First-principles data

According to RPBE, Au4InSb (F-43m) (at 8 GPa) has a volume per atom of 20.3 A^3/atom.
According to PBEsol, In6P3As2Sb (P-4m2) (-3.6% uniaxial strain along [110]) has an E_strain of 5.244 meV per atom and a tension-positive uniaxial stress of -1.619 GPa.
At the EAM (force field) level, TiAl2 (Cmmm) (+1% uniaxial strain along [010]) shows a lowest zone-centre optic mode frequency (negative when imaginary) of 197.9 1/cm.
According to PBEsol, rhombohedral BiScO3 (#167) has a density of 7.730 g/cm3, an avg. NN distance rNN of 2.130 Å, a lattice constant a of 5.733 Å, a unit-cell edge length c of 13.67 Å and a mean distance d_avg of the 3 nearest atoms from the Bi site of 2.301 Å.
According to PBE, CoCu (Cmme) has a theoretical energy band gap of 0.00 eV.
According to r2SCAN+D3(BJ), ZrNCl (R-3m) (-1.5% biaxial strain in the (0001) plane) has a strain perpendicular to the (0001) plane of 1.111 %.
According to PBEsol, hexagonal TaSnS2 (#194) has a lowest zone-centre optic mode frequency (negative when imaginary) of 15.59 1/cm.
According to PET-MAD-S 1.6 (machine-learned potential), Ag (Im-3m) has a volume per atom of 17.6 A^3/atom. In experiments on Ag (Fm-3m), the volume is 17.06 Å³/atom (diffraction).